## CuCNTe in R3m, #160
MACE-MPA-0 (machine-learned potential) results
remark: without LO-TO splitting
highest zone-center phonon: 2221 cm⁻¹

## indium scandium aluminum nitride (InScAl₂N₄) in Pm, #6
PBEsol results
remark: doubtful
hole mass (harmonic mean over directions): 2.301 m_e

## SnSSe in P63mc, +1.5% biaxial strain in the (0001) plane
PBE+D3(BJ) results
energy relative to the unstrained cell: 4.253 meV/atom
mean in-plane stress, positive in tension: 1.854 GPa

## zinc blende ZnS
WC results
volume: 19.2 Å³ per atom
expt.: volume = 19.09 Å³/atom (diffraction)

## scandium tantalum niobium oxide (Sc₂TaNbO₈) in P2, #3, +1.2% [100] uniaxial strain
TPSS results
remark: doubtful
hole mass (harmonic mean over directions): 2.696 m_e

## CsMoH3 in Pm-3m
PBE results
magnetic moment: 0.67 μB per atom

## PbSiC₂ in P3m1, #156
r²SCAN results
formation energy: 0.77 eV per atom

## Sn₂CGe in P4̄m2, #115
PBEsol results
lowest optical phonon at the zone centre (negative if imaginary): 68.15 cm⁻¹

## Ti₂Hf₂C₃N in R3m, #160, +0.8% [11̄00] uniaxial strain
PBE results
lattice constant a: 3.194 Å
lattice constant c: 30.83 Å
density: 9.237 g/cm³
mean distance to the nearest neighbour: 2.215 Å
shortest distance from Ti to its first shell of neighbours: 2.156 Å
longest distance from Ti to its first shell of neighbours: 2.272 Å

## Ge2Sb4SeTe7 in Cm, -0.8% uniaxial strain along [010]
r2SCAN+rVV10 results
energy relative to the unstrained cell: 0.366 meV/atom
uniaxial stress, positive in tension: -0.489 GPa

## Rh-Cu compound RhCu₃ in Cmmm, #65, -1.5% biaxial strain parallel to (001)
PBEsol results
volume: 11.9 Å³ per atom

## Re-Co compound Re₃Co₅ in Pmm2, #25, +2.4% biaxial strain parallel to (010)
PBEsol results
magnetic moment: 0.61 μB per atom

## Zn₈S₇Se in P3m1, #156
PET-OMat-S (machine-learned potential) results
volume: 20.6 Å³ per atom

## Bi4S3Te3 in C2/m
PBE+D3(BJ) results
volume: 30.3 Å³ per atom

## GeSi₁₁ in Pmm2, #25, +1% [010] uniaxial strain
MACE-MPA-0 (machine-learned potential) results
lowest optical phonon at the zone centre (negative if imaginary): 88.43 cm⁻¹

## Mg2PBr in R-3m
PBE results
formation energy: -0.95 eV per atom

## θ-Al₂O₃
LDA results
hole mass (harmonic mean over directions): 3.897 m_e

## CaF2 in Fm-3m, -1.2% biaxial strain in the (001) plane
PBE results
mean electronic relative permittivity: 2.309
expt.: unstrained CaF2 (Fm-3m): electronic permittivity = 2.05

## Ta2NbC3 in Immm
MACE-MPA-0 (machine-learned potential) results
shear modulus (Hill average): 206.1 GPa
Young's modulus (Hill average): 521.0 GPa
Poisson's ratio (Hill average): 0.264
longitudinal speed of sound in a polycrystal: 7.307 km/s
transverse speed of sound in a polycrystal: 4.136 km/s
elastic Debye temperature: 610.6 K

## Zr-Hf compound Zr₂Hf₃ in R3̄m, #166
PET-OMat-S (machine-learned potential) results
formation energy: 0.15 eV per atom

## Mg-Li-Ir-In compound Mg₂LiIr₃In₂ in P4̄m2, #115
MACE-MPA-0 (machine-learned potential) results
lowest optical phonon at the zone centre (negative if imaginary): 61.72 cm⁻¹

## silver copper chloride (AgCuCl₂) in R3m, #160, at 6 gigapascals
PBEsol results
lowest optical phonon at the zone centre (negative if imaginary): -30.30 cm⁻¹

## Al₂PAs in R3m, #160, +0.75% [112̄0] uniaxial strain
SevenNet-l3i5+D3(BJ) (machine-learned potential) results
remark: without LO-TO splitting
highest zone-center phonon: 420 cm⁻¹

## ZnNi2O4 in Imma
MACE-MPA-0 (machine-learned potential) results
remark: doubtful
volume: 10.2 Å³ per atom